First-principles data

Crystal & Space group & Method & Result & measured \\
\hline
KPrTe2 & R-3m & r2SCAN+rVV10 & volume 37.4 Å³ per atom & volume 37.21 Å³/atom (diffraction) \\
barium ditelluride (BaTe$_{2}$) & I4/mcm, No. 140 & HSE06 + spin-orbit coupling & undoped Seebeck coefficient (600 K) 13 μV/K; undoped Seebeck coefficient (900 K) 9 μV/K & - \\